First-principles data

[r2SCAN+D3(BJ)-ATM] Mg3MoN4 in C2/m, neutral N vacancy (site 2 of 3), 48-atom cell: computed widest gap near the Fermi level = 0.817 eV, computed gap between filled and empty levels = 0.503 eV
[HSE06] indium gallium aluminum phosphide (InGa2Al3P6) in P3m1, neutral P vacancy (V_P) (next to 3 Al and 1 Ga), 48-atom host supercell (remark: doubtful): computed widest gap near the Fermi level = 0.641 eV, net spin moment of the cell = 0.500 μB, largest spin moment on one atom = 0.041 μB
[r2SCAN+D3(BJ)-ATM] ordered LiIn0.5Ga0.5S2 in I-4, Sn at the In position (Sn_In), 1 out of 4 (remark: doubtful: the moment doesn't fit the electron count, so bands are partly filled on this k-mesh): computed widest gap near the Fermi level = 1.737 eV, computed gap between filled and empty levels = 0.000 eV
[DD-RSH-CAM] ordered CuGa0.5Al0.5SSe in C2, Cl at the S position (Cl_S), 25% Cl-doped: computed widest gap near the Fermi level = 1.184 eV, computed gap between filled and empty levels = 0.000 eV
[HSE06] lithium copper chloride (Li3CuCl4) in R3m, O at the Cl position (O_Cl) (site 4 of 4), 1 out of 16: computed widest gap near the Fermi level = 3.302 eV, computed gap between filled and empty levels = 0.441 eV, net spin moment of the cell = 1 μB, largest spin moment on one atom = 0.553 μB
[TASK] ordered Mg0.75Zn0.25S in P-43m, Cl at the S position (Cl_S), 1 out of 16: computed widest gap near the Fermi level = 4.646 eV, computed gap between filled and empty levels = 0.000 eV
[MS-B86bl] Al3PO7 in R3m, neutral O vacancy (V_O) (2-fold site), 33-atom host supercell: computed widest gap near the Fermi level = 5.159 eV, computed gap between filled and empty levels = 5.159 eV
[HSE06] RbC2O2 in P-1, N at the C position (N_C), 1 out of 12: computed widest gap near the Fermi level = 2.187 eV, computed gap between filled and empty levels = 2.187 eV, net spin moment of the cell = 1 μB, largest spin moment on one atom = 0.256 μB
[LDA] gallium aluminum nitride (Ga6AlN7) in Cm: computed widest gap near the Fermi level = 2.224 eV, computed gap between filled and empty levels = 2.224 eV
[PBEsol] CaSnO3 in R-3, Co substituting for Ca, 1 in 8 (remark: doubtful): computed widest gap near the Fermi level = 0.971 eV [experimental value: undoped CaSnO3 (R-3): band gap = 4.4 eV (powder, optical absorption)]
[HSE06] In2AlAs2Sb in Cm, S at the As position (S_As) (next to 1 Al and 3 In), 1 out of 12: computed widest gap near the Fermi level = 0.574 eV, computed gap between filled and empty levels = 0.000 eV
[vdW-DF2] Ca2Nb2O7 in Fd-3m, Fe substituting for Nb, 1 in 8 (remark: doubtful): computed widest gap near the Fermi level = 0.247 eV [experimental value: undoped Ca2Nb2O7 (phase not stated): band gap = 4.3 eV (powder)]
[HSE06] Sn2Sb2Se5 in P-3m1, Si substituting for Sb, 1 in 8: computed widest gap near the Fermi level = 0.241 eV, computed gap between filled and empty levels = 0.000 eV
[LDA] ordered In0.25Ga0.75N in Pmm2: computed widest gap near the Fermi level = 0.972 eV, computed gap between filled and empty levels = 0.972 eV [experimental value: In0.25Ga0.75N (alloy, wurtzite, P63mc): band gap = 2.71 eV (film, spectroscopic ellipsometry)]
[HSE06] sodium zinc phosphide (NaZnP) in P63/mmc, Li at the Zn position (Li_Zn), 1 out of 8 (remark: doubtful: a missing or small moment may come from starting with too little spin, or none): computed widest gap near the Fermi level = 1.889 eV, net spin moment of the cell = 0.000 μB, largest spin moment on one atom = 0.000 μB
[HSE06] strontium platinum hydride (SrPtH4) in Immm, neutral Cu interstitial (Cu_i), 36-atom host supercell: computed widest gap near the Fermi level = 1.730 eV, computed gap between filled and empty levels = 0.000 eV
[CAM-B3LYP] Cs3SO4F in P-43m: computed widest gap near the Fermi level = 9.258 eV, computed gap between filled and empty levels = 9.258 eV
[HSEsol] K2Cu3Ge5O14 in P-1: computed widest gap near the Fermi level = 3.427 eV, computed gap between filled and empty levels = 3.427 eV, largest spin moment on one atom = 0.722 μB
[PBEsol+U] CuSeO4 in C2/c, Ta at the Se position (Ta_Se), 1 out of 6 (remark: doubtful: the moment doesn't fit the electron count, so bands are partly filled on this k-mesh): computed widest gap near the Fermi level = 1.356 eV, computed gap between filled and empty levels = 0.000 eV
[HISS] potassium chromium sulfide (KCr5S8) in C2/m (remark: not the ground state): computed widest gap near the Fermi level = 2.118 eV, computed gap between filled and empty levels = 2.118 eV, largest spin moment on one atom = 3.013 μB
[HSE06+D3(BJ)] alpha-Sb2Te3, Cr at the Sb position (Cr_Sb), 1 out of 14 (remark: doubtful: the step to a band edge, which was taken from another method's bands, may not hold here): computed widest gap near the Fermi level = 0.235 eV, computed gap between filled and empty levels = 0.235 eV [experimental value: undoped Sb2Te3 (tetradymite, R-3m): band gap = 0.3 eV (298 K)]
[HSE06] CaScCuSe3 in Cmcm, Cd substituting for Cu, 1 in 6: computed widest gap near the Fermi level = 1.537 eV, computed gap between filled and empty levels = 0.000 eV
[r2SCAN] In7P5Sb2 in P1: computed widest gap near the Fermi level = 0.297 eV, computed gap between filled and empty levels = 0.297 eV
[r2SCAN+rVV10] SnGeTe2 in Fdd2, neutral Ge vacancy, 32-atom cell: computed widest gap near the Fermi level = 0.449 eV, computed gap between filled and empty levels = 0.000 eV
[HISS+SOC] La2Zn2AsSbO2 in P4mm, Cd at the Zn position (Cd_Zn), 1 out of 8: computed widest gap near the Fermi level = 0.997 eV, computed gap between filled and empty levels = 0.997 eV
[HSE06+D3(BJ)] SiTeI in C2/m (remark: doubtful: differences from other cells or methods may come from unequal k-meshes, smearings or other settings): computed widest gap near the Fermi level = 1.790 eV, computed gap between filled and empty levels = 1.790 eV
[r2SCAN] Zn2Si2PAs3 in C2, Ga substituting for Si, 1 in 12: computed widest gap near the Fermi level = 1.424 eV, computed gap between filled and empty levels = 0.000 eV
[r2SCANh] PbZrO3 in Pbam, Ge substituting for Pb (8-fold site), 1 in 8: computed widest gap near the Fermi level = 3.653 eV, computed gap between filled and empty levels = 3.653 eV
[HSE06] delafossite CuInO2 in R-3m, Ag substituting for In, 1 in 7: computed widest gap near the Fermi level = 1.171 eV, computed gap between filled and empty levels = 0.521 eV, net spin moment of the cell = 2 μB, largest spin moment on one atom = 0.536 μB
[HSE06] Ag3AsS4 in Pmn21, Zn at the As position (Zn_As), 1 out of 4: computed widest gap near the Fermi level = 1.126 eV, computed gap between filled and empty levels = 0.000 eV
[HSE06] ilmenite-type ZnGeO3 in R-3: computed widest gap near the Fermi level = 4.423 eV, computed gap between filled and empty levels = 4.423 eV
[r2SCAN+rVV10] lithium copper oxide (Li5CuO4) in C2/m, neutral Li vacancy (V_Li) (site 2 of 3), 40-atom host supercell: computed widest gap near the Fermi level = 1.267 eV